Simulation summary

* hcp Cd in P63/mmc: PBE volume per atom 22.0 Å^3/atom; vs measured: volume 21.59 Å³/atom (diffraction)
* D022 VAl3 in I4/mmm, +4.5% uniaxial strain along [110]: PET-OMAD-S (machine-learned potential) volume per atom 14.9 Å^3/atom
* LaAuGe in P63mc, -0.75% biaxial strain in the (0001) plane: r2SCAN+SOC volume per atom 23.7 Å^3/atom; vs measured: unstrained LaAuGe (P63mc): volume 23.45 Å³/atom (diffraction)
* AuAg2In in P-6m2: AM05 volume per atom 18.3 Å^3/atom
* AlB3N4 in P-4m2, (100) biaxial strain, ε = -0.75%: MACE-MPA-0 (machine-learned potential) volume per atom 6.9 Å^3/atom
* cubic SrF2: LDA volume per atom 15.1 Å^3/atom; vs measured: volume 16.26 Å³/atom (diffraction)
* half-Heusler ScNiSb, (001) biaxial strain, ε = +0.75%: PET-OMAD-S+D3(BJ) (machine-learned potential) volume per atom 17.8 Å^3/atom
* Al2PSb in P3m1, at 0.5 GPa: PBEsol volume per atom 24.4 Å^3/atom
* wurtzite AlN, (0001) biaxial strain, ε = +2.4%: r2SCAN+D4 volume per atom 10.6 Å^3/atom; vs measured: unstrained AlN (P63mc): volume 10.43 Å³/atom (diffraction)
* beta1-Cu3Al, at 20 GPa: PBE volume per atom 11.3 Å^3/atom
* Y3MgTl2 in P-3m1: PBEsol volume per atom 25.9 Å^3/atom
* TaWAl6 in Cmmm: PET-OMat-S (machine-learned potential) volume per atom 15.6 Å^3/atom
* alpha-BeSO4: r2SCAN volume per atom 11.5 Å^3/atom; vs measured: volume 11.59 Å³/atom (diffraction)
* rock-salt CsCl in Fm-3m: PET-OMAD-S (machine-learned potential) volume per atom 40.9 Å^3/atom; vs measured: volume 43.24 Å³/atom (diffraction)
* K in Im-3m: LDA volume per atom 58.4 Å^3/atom; vs measured: volume 71.77 Å³/atom (66 K, diffraction)
* Ta3VC4 in Cmmm: PBEsol volume per atom 10.5 Å^3/atom